First-principles data

With PBE0, we obtain for orthorhombic Ag4V2O7 (silver pyrovanadate) (Pbca) (remark: it relaxed far from the starting structure) a volume of 15.8 Å³/atom.
In the lab, Sb2S3 (Pnma) shows a volume of 24.25 Å³/atom (diffraction). With r2SCANh, we obtain for stibnite Sb2S3 (Pnma) a volume of 25.9 Å³/atom.
With RPBE, we obtain for orthorhombic EuCdGeS4 (Ama2) a volume of 26.1 Å³/atom.
When KH (Fm-3m) is measured, the volume is 23.15 Å³/atom (diffraction). Calculations on cubic KH (potassium hydride) (Fm-3m) with PBE0 yield a volume of 22.8 Å³/atom.
In the lab, InVO4 (Cmcm) shows a volume of 13.53 Å³/atom (diffraction). With SCAN, we obtain for orthorhombic indium vanadate a volume of 13.4 Å³/atom.
Experimentally, DyAs (Fm-3m) has a volume of 24.14 Å³/atom (diffraction). With optB86b-vdW, we obtain for rocksalt dysprosium arsenide a volume of 24.0 Å³/atom.
In experiments on LaVO4 (P21/c), the volume is 13.91 Å³/atom (diffraction). Calculations on monoclinic LaVO4 (lanthanum vanadate) (P21/c) with AM05 yield a volume of 13.8 Å³/atom.
With r2SCAN+D3, we obtain for rhombohedral CrF3 (chromium(III) fluoride) (R-3c) (remark: D3 may have made this false) a volume of 11.7 Å³/atom.
In the lab, TaB2 (P6/mmm) shows a volume of 8.98 Å³/atom (diffraction). Calculations on AlB2-type tantalum diboride (P6/mmm) with MACE-MPA-0 (a learned potential that was trained on PBE), at its own relaxed structure and not DFT's yield a volume of 9.2 Å³/atom.
Experiment gives ScF3 (Pm-3m) a volume of 16.15 Å³/atom (300 K, diffraction). Calculations on cubic scandium fluoride with vdW-DF3-opt2 yield a volume of 16.4 Å³/atom.
Experiment gives FeCr2S4 (Fd-3m) a volume of 17.85 Å³/atom (diffraction). With HSE06+D3, we obtain for thiospinel iron chromium sulfide (remark: D3 may have made this false) a volume of 17.7 Å³/atom.
Experimentally, CuGaO2 (R-3m) has a volume of 11.32 Å³/atom (diffraction). With r²SCAN, we obtain for delafossite copper gallium oxide a volume of 10.9 Å³/atom.
Experimentally, Co2MnSi (Fm-3m) has a volume of 11.09 Å³/atom (diffraction). With GGA-PBE, we obtain for Heusler Co2MnSi (Fm-3m) a volume of 11.2 Å³/atom.
In the lab, Na5Al3F14 (P4/mnc) shows a volume of 11.63 Å³/atom (diffraction). With PBE+D3, we obtain for Na5Al3F14 (P4/mnc) a volume of 11.8 Å³/atom.
Calculations on ThCr2Si2-type LaPd2As2 with BLYP yield a volume of 21.3 Å³/atom.
In experiments on CuSiO3·H2O (R-3), the volume is 9.34 Å³/atom (diffraction). With BLYP, we obtain for CuSiO3·H2O dioptase a volume of 10.6 Å³/atom.
Experimentally, GaAs (F-43m) has a volume of 22.59 Å³/atom (diffraction). Calculations on cubic gallium arsenide with r2SCAN+D4 yield a volume of 22.5 Å³/atom.
In experiments on HfN (Fm-3m), the volume is 11.53 Å³/atom (diffraction). Calculations on rocksalt hafnium nitride (Fm-3m) with BLYP yield a volume of 12.1 Å³/atom.
When Cu2CdSiS4 (Pmn21) is measured, the volume is 19.24 Å³/atom (diffraction). Calculations on wurtz-stannite Cu2CdSiS4 with PBE+D3 yield a volume of 18.8 Å³/atom.
When Cr (Im-3m) is measured, the volume is 11.99 Å³/atom (diffraction). With PBE0, we obtain for alpha-chromium a volume of 14.2 Å³/atom.
Experiment gives K2Ca(CO3)2 (R-3m) a volume of 13.83 Å³/atom (diffraction). Calculations on rhombohedral K2Ca(CO3)2 (R-3m) (using the r²SCAN-relaxed structure) with AFQMC (remark: in a supercell of 11 atoms, carried to the infinite crystal by the RPA) yield a volume of 13.6 Å³/atom.
Experimentally, Tl (P63/mmc) has a volume of 28.04 Å³/atom (5 K, diffraction). Calculations on hexagonal Tl (thallium) (P63/mmc) with r2SCAN+D4 yield a volume of 29.6 Å³/atom.
In experiments on Eu3Sb4S9 (Pnma), the volume is 24.77 Å³/atom (diffraction). Calculations on Eu3Sb4S9 (Pnma) with r2SCAN+rVV10 yield a volume of 24.0 Å³/atom.
In experiments on CoNb2O6 (Pbcn), the volume is 11.32 Å³/atom (diffraction). With B3LYP, we obtain for columbite cobalt niobate a volume of 11.7 Å³/atom.